Computed values

At the HSE06 level, a freestanding sheet of VMoO5 (vanadium molybdenum oxide) [#85] (2 monolayers) shows a total magnetic moment per atom of 0.14 μ_B/atom. According to r2SCAN, CoPt2NiSi4 (cobalt platinum nickel silicide) [#6] has a density of states within about 0.4 eV of the Fermi energy of 0.248 states/eV per atom. At the PBE level, a neutral Sn-on-Cu antisite in SnCuPF [P4/mmm] (32-atom cell) shows a density of states within about 0.4 eV of the Fermi energy of 0.219 states/eV per atom. At the BLYP level, ordered CdSe0.625Te0.375 [#8] shows a calculated largest gap near E_F of 0.312 eV and a calculated HOMO-LUMO gap of 0.312 eV. At the r2SCAN level, a gallium-on-germanium substitution in Ge3N4 [#220] (1 of 12 replaced) (remark: doubtful: it includes the strain energy of another functional's geometry) shows a substitution energy E_sub of 0.59 eV. According to PBEsol, intermetallic Th2Ga(101) surface [#140] (9.1 Å slab) has a work function φ of 3.28 eV. According to PBEsol, a (11-20) film of Bi (about 12 Å thick, with Sn for the outermost Bi) has a work function φ of 4.03 eV. At the MS2 level, LaPd2Sb2 (lanthanum palladium antimonide) [#129] shows a density of states within about 0.4 eV of the Fermi energy of 0.384 states/eV per atom. At the r2SCAN level, Ga substituting for Al (site 2 of 2) in Zn3Al2SnO8 [Cm] (1 in 4) shows a substitution energy E_sub of 2.94 eV. At the PBE level, neutral interstitial beryllium in BeSO4 [#82] (30-atom simulation cell, with respect to the elemental phases) (remark: doubtful: it includes the strain energy of another functional's geometry) shows a defect formation energy of 0.11 eV. At the r2SCAN level, a (100) slab of TiNiGe2 (titanium nickel germanide) [#31] (5.8 Å slab) shows a surface energy of 1.24 J/m2. According to PBEsol, a chlorine-on-selenium substitution (site 2 of 5) in Cd6SSe5 [#8] (doped with 10% chlorine) has a calculated largest gap near E_F of 0.520 eV and a calculated HOMO-LUMO gap of 0.000 eV. According to PBEsol, a neutral Ti interstitial in Ag2Ti3TeP6O24 [R3] (36-atom cell) has a max. displacement of host atoms of 0.839 angstrom. At the PET-OMat-S (machine-learned potential) level, a chlorine-on-selenium substitution in a sheet of TiSSe (1 of 12 replaced) shows a substitution energy E_sub of -1.17 eV. At the r2SCAN+D3(BJ) level, a niobium-on-titanium substitution in ordered BaZr0.5Ti0.5O3 [#225] (1 of 4 replaced) shows a calculated largest gap near E_F of 2.862 eV and a calculated HOMO-LUMO gap of 0.000 eV. Measurements on undoped BaZr0.5Ti0.5O3 (alloy, Pm-3m) find a band gap of 3.3 eV (diffuse reflectance). According to r2SCAN, SnGeSi2O8 [Imm2] has a conduction-band effective mass of 0.33 m_e.